- Hf3PtAl3Ge2 (space group P-62m, #189): r²SCAN asymmetry parameter of the electric field gradient at Hf 0.52, electric field gradient V_zz at Pt -5.64 ×10²¹ V/m², asymmetry parameter of the electric field gradient at Pt 0.00
- Ga2Te3 (gallium(III) telluride) (space group Cc, #9): r2SCAN+rVV10 one-dimensional rms displacement of Ga atoms at 0 K 0.046 angstrom, one-dimensional rms displacement of Te atoms at 0 K 0.042 angstrom
- quadruple perovskite NdCu3Fe4O12, evaluated at temperature T = 600 K: r2SCAN+U percentage of the inverse lifetime of heat-carrying phonons due to four-phonon collisions 7, Wigner coherence term as a percentage of total κ_L 14
- Li2V2SeS3 (space group P3m1, #156): r²SCAN largest on-site spin moment (sphere-integrated) 1.32 μ_B
- CaCoIr (space group Imma, #74): r²SCAN asymmetry parameter of the electric field gradient at Co 0.56
- Co7Ge3 (space group C2/m, #12): r2SCAN + spin-orbit coupling magnetocrystalline anisotropy coefficient 0.12 MJ/m³, magnetic anisotropy energy (MAE) 0.012 meV per magnetic atom, μ₀H_a 0.30 T, magnetic hardness parameter κ 0.39, BH_max limit 170 kJ/m³
- CeCoH5 (space group Cmcm, #63): HSE06 calculated smallest direct gap 1.38 eV
- AgP2O6 (space group Cmcm, #63), evaluated at temperature T = 300 K: r²SCAN lattice heat conductivity 5.6 W m⁻¹ K⁻¹, lattice thermal conductivity κ_pure of isotopically pure material 5.6 W m⁻¹ K⁻¹, κ_lat (grain size 100 nm) 4.9 W m⁻¹ K⁻¹, thermal diffusivity α (lattice only) 2.6 mm²/s, C_V per unit volume 2.14 MJ/(m³ K), C_v-weighted anharmonic phonon linewidth as % of frequency 2.1
- gamma-GaSe (space group R3m): r2SCAN + spin-orbit coupling Seebeck coefficient at zero doping and T = 600 K -200 μV/K
- amorphous Ba0.6Ca0.4O1 on GaN: r²SCAN (remark: a learned potential made the glass) volumetric mass density of the gate dielectric 4.519 g cm⁻³, high-frequency dielectric constant of the insulator 3.579
- LiHSeO3 (lithium hydrogen selenite) (space group P2_12_12_1, #19): r²SCAN one-dimensional rms displacement of Li atoms at 298 K 0.138 angstrom, one-dimensional rms displacement of H atoms at 298 K 0.177 angstrom, one-dimensional rms displacement of Se atoms at 298 K 0.120 angstrom, one-dimensional rms displacement of O atoms at 298 K 0.149 angstrom
- La5O2NS4 (space group C2/m), F on O's site, site 4i at 0.5 0 0.09: r2SCAN with HSE06 band edges (remark: further charges may be stable) (1+/0) CTL above the VBM 2.23 eV
- Ti5Ge3 (space group P63/mcm): r2SCAN0 ΔE_f -0.76 eV/atom; vs observed: formation enthalpy -558 kJ/mol (by the third law with an estimated entropy, at 298 K, by Knudsen effusion mass spectrometry)
- Sr2PtAg3Sn4 (space group P-4m2, #115): r²SCAN electric field gradient V_zz at Pt 2.79 ×10²¹ V/m², asymmetry parameter of the electric field gradient at Pt 0.00
- SrTiIr (space group P4/nmm, #129): r²SCAN electric field gradient V_zz at Ir -12.5 ×10²¹ V/m², asymmetry parameter of the electric field gradient at Ir 0.00, Ir quadrupolar coupling constant C_Q (absolute value) 247 MHz, highest-frequency Ir NQR line 124 MHz
- ThCr2B6 (space group Immm, #71): HSE06 + spin-orbit coupling c-axis electrical conductivity per relaxation time σ/τ of the undoped material at room temperature 200 ×10¹⁸ per Ω m s, c-axis electrical conductivity per relaxation time σ/τ of the undoped material at 600 K 200 ×10¹⁸ per Ω m s, c-axis electrical conductivity per relaxation time σ/τ of the undoped material at 900 K 210 ×10¹⁸ per Ω m s